Simulation summary

According to DFT-r2SCAN, strontium manganese palladium oxide (SrMn6PdO12) (Immm, #71) has a volume of 11 Å3/atom.
According to DFT-PBE, MgAu6Ga2 intermetallic (P-62m, #189) has a volume of 18 Å3/atom.
According to DFT-HSE06, magnesium tungsten oxide (MgWO4) (P63mc, #186) has a volume of 26 Å3/atom. As measured, MgWO4 (P2/c) has a volume of 11.00 Å³/atom (diffraction).
At the r2SCAN+rVV10 level, PaOF3 (Cmcm, #63) shows a volume of 15 Å3/atom.